DFT results

When Hg3Mn4S3Te4 (R3m) (on the lattice of Hg3Zn4S3Te4) is calculated with DFT (r2SCAN), the mean nearest-neighbor separation is 2.551 Å and the ⟨d$_{NN}$⟩ (Mn site, 4-fold coordination) is 2.575 Å. When Bi$_2$SbS$_4$ (Imma, no. 74) (+1% uniaxial strain parallel to [100]) is calculated with BEEF-vdW, the electronic DOS in a window of about ±0.4 eV centered on the Fermi energy is 0.348 states/eV per atom. We ran PET-MAD-S 1.6 (machine-learned potential) on TaV7 (I4/mmm) (remark: without LO-TO splitting) and found that its maximum zone-center phonon frequency (no LO-TO splitting) is 241 1/cm. We ran LDA+U on perovskite KUO$_3$ and found that its volume per atom is 16 A^3/atom. We ran GW (G₀W₀@PBE) on delta-WC and found that its computed band gap is 0.0 eV. As measured, WC (P-6m2) has a band gap of 0 eV (a metal, no gap). When CdPtAu$_6$ (I4/mmm, no. 139) is calculated with DFT (r2SCAN), the electronic DOS in a window of about ±0.2 eV centered on the Fermi energy is 0.298 states/eV per atom, the shear modulus (VRH average) is 20.96 GPa, the E$_{Hill}$ is 60.13 GPa, the elastic constant C$_{11}$ is 173.2 GPa, the elastic constant C$_{12}$ is 144.1 GPa and the elastic constant C$_{13}$ is 144.5 GPa. We ran DFT (r2SCAN) on AgTlMnTe$_2$ (F222, no. 22) (2 GPa) and found that its maximum local spin moment is 4.235 Bohr magnetons. We ran DFT (r2SCAN) on Ti3Sn (Cmcm) (at 12 GPa) and found that its unit-cell parameter a is 5.568 Å, its lattice constant b is 10.22 Å, its unit cell dimension c is 4.613 Å, its D$_{calc}$ is 6.640 g/cm³, its mean nearest-neighbor separation is 2.736 Å and its shortest Sn–neighbor distance in the first coordination shell is 2.783 Å. When Ti3Sn (Cmcm) is measured, a = 5.87, b = 10.37, c = 4.76 Å (93 K, powder X-ray diffraction, on the paper's own axes). When Ti3Sn (P63/mmc) at ambient pressure is measured, the density is 6 g/cm³. When Zr2MnIr2CuAl2 (Fmm2) is calculated with DFT-PBEsol, the volume per atom is 15 A^3/atom. We ran MACE-MPA-0 (machine-learned potential) on TiCuAl2 (P4/mmm) (remark: doubtful: it relaxed to a cell whose proportions differ from the given one's by over 8%) and found that its elastic constant C$_{44}$ is 90.91 GPa, its Hill-averaged Poisson ratio is 0.289, its longitudinal wave speed c$_L$ in a polycrystal is 6.668 km s⁻¹, its aggregate shear-wave velocity V$_S$ is 3.630 km s⁻¹ and its θ$_D$ from elastic constants is 493.9 K. We ran EAM (force field) on W$_2$Mo (Cmcm, no. 63) (+2.4% (001) biaxial strain) and found that its strain energy is 27.41 meV per atom and its mean in-plane normal stress in the tension-positive convention is 11.02 GPa. When W$_2$VSnS$_8$ (Imm2, no. 44) (-1.5% (010) biaxial strain) is calculated with r2SCAN+D3(BJ), the unit-cell parameter a is 3.217 Å, the lattice constant b is 24.65 Å, the unit cell dimension c is 5.612 Å, the D$_{calc}$ is 5.923 g/cm³, the mean nearest-neighbor separation is 2.407 Å and the shortest S–neighbor distance in the first coordination shell is 2.366 Å. We ran hybrid DFT (HSE06) on CsTaBr$_3$ (P6$_3$/mmc, no. 194) (remark: doubtful: it includes the strain energy of another functional's geometry) and found that its heat of formation is -1.1 eV atom⁻¹. We ran DFT-PBEsol on PtAu$_4$Cu$_3$ (Pmmm, no. 47) (at the lattice parameters of NiAu$_4$Cu$_3$) and found that its electronic DOS in a window of about ±0.2 eV centered on the Fermi energy is 0.343 states/eV per atom. We ran SevenNet-0 (machine-learned potential) on Ag$_2$GaBSe$_4$ (Aem2, no. 39) and found that its volume per atom is 23 A^3/atom. We ran rev-vdW-DF2 on MoW2Se3Te3 (P3m1) (at 3 GPa) and found that its volume per atom is 22 A^3/atom.